Computed values

In the lab, Ge2Bi2Te5 (P-3m1) shows a formation enthalpy of -210 kJ/mol (powder, 298 K, EMF of concentration cells). With PET-OMat-S (machine-learned potential), we obtain for Ge₂Bi₂Te₅ in #8 a heat of formation of -0.1 eV/atom.
With PET-OMat-S (machine-learned potential), we obtain for BTaC₂ in #156 a heat of formation of 0.6 eV/atom.
Calculations on InGaN₂ (indium gallium nitride) in #156 with SevenNet-l3i5 (machine-learned potential) yield a heat of formation of -0.2 eV/atom.
With DFT-r2SCAN, we obtain for the Co-Pd-Ni compound CoPdNi in #156 (remark: doubtful: it includes the strain energy of another functional's geometry) a heat of formation of 0.1 eV/atom.
With DFT-PBEsol, we obtain for TiTaNb5N7 in I4mm (remark: doubtful: it includes the strain energy of another functional's geometry) a heat of formation of -1.5 eV/atom.
With SevenNet-0 (machine-learned potential), we obtain for the W-Cu compound WCu in #166 a heat of formation of 0.3 eV/atom.
With SevenNet-0 (machine-learned potential), we obtain for ZrGeO₄ in #51 a heat of formation of -2.4 eV/atom.
With rev-vdW-DF2, we obtain for MnBi₂S₄ (manganese bismuth sulfide) in #166 a heat of formation of -0.5 eV/atom.
Calculations on the Li-Pd-Ga compound LiPdGa₂ in #225 with MACE-MPA-0 (machine-learned potential) yield a heat of formation of -0.5 eV/atom.
With rev-vdW-DF2, we obtain for CdPbAsCl in P3m1 a heat of formation of -0.2 eV/atom.
With DFT-PBE, we obtain for BaCaSn₂O₆ (barium calcium tin oxide) in #123 a heat of formation of -2.1 eV/atom.
Calculations on GeOHCl in Pmm2 with DFT-PBE yield a heat of formation of -0.8 eV/atom.